## Sc5Ga3 (No. 12)
r2SCAN results
volume: 21 A^3/atom

## Sb8Te9 (No. 166)
r2SCAN+D4 results
net magnetic moment μ: 0.0 μB per atom

## SrZnBr4 (No. 88), (110) facet
r2SCAN results
surface energy per unit area: 0.2 J/m²

## K2BaMg2Pb5 (No. 71)
r2SCAN results
formation enthalpy: -0.3 eV per atom

## LuOs2Al10 (Cmcm)
r2SCAN results
volume: 16 A^3/atom
observed: volume = 16.17 Å³/atom (293 K, diffraction)

## CuSn2Sb3 (No. 9)
r2SCAN+rVV10, harmonic results
RMS displacement of Sn along one axis at 298 K (r2SCAN+rVV10): 0.1171 angstrom

## BaCa2MgSi2O8 (No. 147), (01-11) facet
r2SCAN+rVV10 results
surface energy per unit area: 1.3 J/m²

## Li2SnSe3 (No. 9)
HSE06 results
calculated min. direct gap: 2.21 eV

## AgCrO4 (No. 2)
r2SCAN+U results
maximum atomic magnetic moment μ_max: 0.37 Bohr magnetons
volume magnetization μ_0M: 0.00 T
energy of the lowest non-ferromagnetic order relative to the ferromagnetic state: -31 meV per magnetic atom

## Ca2PrRh (No. 62)
r2SCAN results
formation enthalpy: -0.3 eV per atom

## Na3Cd2Cl7 (Cmc21)
r2SCAN results
shear modulus: 11 GPa
Young's modulus: 29 GPa

## La2NiN (No. 63)
r2SCAN results
net magnetic moment μ: 0.0 μB per atom

## Zn3Se2S (No. 9)
HSE06 results
net magnetic moment μ: 0.0 μB per atom

## Hf3ZrO8 (I-42m)
r2SCAN results
shear modulus: 63 GPa
Young's modulus: 171 GPa

## In3Te2Se2 (C2/m), (31-1) surface
r2SCAN+rVV10 results
WF: 4.7 eV

## SmPdGa3 (No. 119)
r2SCAN results
intermediate-to-maximum principal plasma frequency ratio: 0.87
α_sol (flat surface): 43 %
light transmittance τ_v of a layer of thickness 10 nm under daylight illumination: 29 %
Q_LSP (−ε′/ε″) at 300 nm: 0.13
optical reflectance for 300 nm light: 47 %
difference in reflectivity between polarization directions at a wavelength of 300 nm: 1 points